Calculated properties

Formula	Space group	Case	Functional	Remark	Result	experiment
CsRbHCl	R3m	-0.8% biaxial strain in the (0001) plane	TPSS	-	calculated smallest valence-to-conduction band gap at the same k-point 4.006 eV	-
Ge2In2Te5	P-3m1	-	rVV10	-	formation energy per atom -0.19 eV/atom	-
InGaAl2P4	P-42m, no. 111	-	PBEsol on HSE06 bands with spin–orbit coupling	-	direction-averaged hole drift mobility at 300 K 136.0 cm²/(V s); hole mobility in the ab plane at 300 K 142.0 cm²/(V s); μh along c at 300 K 124.2 cm²/(V s)	-
Sr3CeHg4	Im-3m	-	PBEsol	-	spin polarization around the Fermi energy 51.07 %; largest local magnetic moment (spin contribution) 0.943 μB; mixing energy relative to CeHg and SrHg in the Pm-3m structure 13 meV per atom	-
Fe5Ru	C2/m, no. 12	-	MACE-MPA-0 (machine-learned potential)	-	volume 12.3 Å3/atom	-
CdSnSTe	Pmm2, no. 25	-	PBEsol	-	frequency of the lowest Γ-point optical mode (negative values denote imaginary frequencies) 50.09 cm^-1	-
BaCd2AgZn	Fmm2	-	r2SCAN	-	volume 25.6 Å3/atom	-
In3Al3NP5	P3m1, no. 156	pressure: 3 GPa	r2SCAN	without LO-TO splitting	highest Γ-point phonon frequency 540 cm^-1	-
InAl3N3P	Amm2, no. 38	-	HSE06	-	volume 13.7 Å3/atom	-
NbAl	P-6m2, no. 187	-	PET-OMAD-S (machine-learned potential)	-	bulk modulus B0 140 GPa	-
Au4CuSi	Cmmm	on the lattice of Au4CuGa	optB86b-vdW	-	density of electronic states g(E) within roughly 0.2 eV on either side of the Fermi level 0.317 states/eV per atom	-
TiTaNb	I4mm, no. 107	-	HSE06	-	volume 17.7 Å3/atom	-
W3MoRu2	Cmmm	-	BEEF-vdW	-	volume 15.5 Å3/atom	-
D022 TaNi3	I4/mmm, no. 139	-1.2% biaxial strain parallel to (001)	PET-OMat-S (machine-learned potential)	-	volume 12.2 Å3/atom	unstrained TaNi3 (I4/mmm): volume = 12.26 Å³/atom (diffraction)
InAl4P5	I-4	-	PBEsol	-	transverse acoustic velocity vT in polycrystalline form 3.817 km/s; θD^el 456.6 K	-
ScSBr	C2/m, no. 12	-	DD-PBE0	-	calculated smallest valence-to-conduction band gap at the same k-point 4.477 eV	-
Ta2Nb4Mo3W3	Cm, no. 8	-	HSE06	-	density of electronic states g(E) within roughly 0.4 eV on either side of the Fermi level 0.627 states/eV per atom; mixing energy relative to TaNb2Mo3 and TaNb2W3 in the P2/m structure -1.671 meV per atom	-
Ta2ZrWC2	P3m1	-	HISS	-	density of electronic states g(E) within roughly 0.2 eV on either side of the Fermi level 0.136 states/eV per atom	-
LuGa4N5	I4/m	-	OFR2	-	calculated VBM–CBM gap 1.10 eV	-
PbSn3Te3Se	Amm2	-	PBEsol	-	frequency of the lowest Γ-point optical mode (negative values denote imaginary frequencies) -37.72 cm^-1	-
Y2TiNbSi2	P-4m2	-	r²SCAN+D3(BJ)-ATM	-	formation energy per atom -0.75 eV/atom	-
Hg3Zn4Se7	I-4m2, no. 119	-	HSE06	-	calculated smallest valence-to-conduction band gap at the same k-point 1.066 eV	-
Ba2Cu2HfSe5	C2/m	-	HISS	-	hole effective mass (harmonic mean over directions) 0.430 mₑ	-
Mg2GeSiAs4	I-42m, no. 121	-	PET-MAD-S 1.6 (machine-learned potential)	-	elastic modulus C44 36.61 GPa; Poisson's ratio (Voigt–Reuss–Hill average) 0.283	-
Ti2V2NiZn	I-4m2, no. 119	-	PBEsol	doubtful: the cell and its end members may not have kept one structure	mixing energy relative to Ti4NiZn and V4NiZn in the P4/mmm structure 82.48 meV per atom	-
PtTe	R-3m, no. 166	+1.2% strain applied along the [1-100] axis	rVV10	without LO-TO splitting	highest Γ-point phonon frequency 161 cm^-1	PtTe (R-3m): highest zone-centre phonon = 185.1 cm⁻¹ (film, Raman)
InMnSn	P4/nmm, no. 129	-	PET-OMat-S (machine-learned potential)	-	formation energy per atom 0.04 eV/atom	-
YAgTe2	P212121, no. 19	-	N12	-	volume 28.3 Å3/atom	-
Ru2Si	Fm-3m	at 4 GPa	MS1	-	volume 14.3 Å3/atom	-
LiScNiGe	F-43m, no. 216	-	WC	doubtful	electron effective mass 0.83 mₑ	-
MgGa2SiSb4	I-42m	-	AM05	-	volume 29.5 Å3/atom	-
Mg3PdGa2Al3	P-62m, no. 189	-	HSE06	-	frequency of the lowest Γ-point optical mode (negative values denote imaginary frequencies) 112.9 cm^-1	-